formula, symmetry, case, method, calculated band-gap energy [eV], lab value
Lu2Ni2In intermetallic, -, "slab model of the (100) surface, about 7 Å thick", DFT-HSE06, 0.00, -
monoclinic magnesium germanium nitride (MgGeN2), P21/c, -, DFT-HSE06, 3.89, "MgGeN2 (Pna21): band gap = 4.28 eV (film, optical transmittance)"
tetragonal Zr2TiCu intermetallic, P4/mmm, "(110) surface plane, 4.3 Å film", DFT-HSE06, 0.00, -
rhombohedral lithium lutetium telluride (LiLuTe2), R-3m, "(11-20) surface plane, 10.5 Å film", HISS+SOC, 1.85, -